BZT (Ba3ZnTa2O9): theory against experiment

### Lattice thermal conductivity at 300 K
| source | value | notes |
|---|---|---|
| experiment | 3.9 W/(m K) | thermal conductivity, complex perovskite, ceramic |
| Boltzmann equation in r2SCAN | 4.74 W/(m K) | calculated |
| DFT (r2SCAN) | 4.7 W/(m K) | calculated |
| Boltzmann equation in the hybrid HSE06, by the Boltzmann equation in HSE06 | 4.27 W/(m K) | calculated |

### Highest zone-center phonon (calculated without LO-TO splitting)
| source | value | notes |
|---|---|---|
| experiment | 806 cm⁻¹ | polycrystal, Raman |
| r2SCANh | 826 cm⁻¹ | calculated |
| DFT (r2SCAN) | 811 cm⁻¹ | calculated |

### Lattice constant a
| source | value | notes |
|---|---|---|
| experiment | 5.787 Å | perovskite, ceramic |
| DFT (r2SCAN) | 5.79 Å | calculated |

### Static dielectric constant
| source | value | notes |
|---|---|---|
| experiment | 29 | perovskite, ceramic, microwave, 7 GHz |
| r2SCANh | 33.6 | calculated |
| DFT (r2SCAN) | 35.3 | calculated |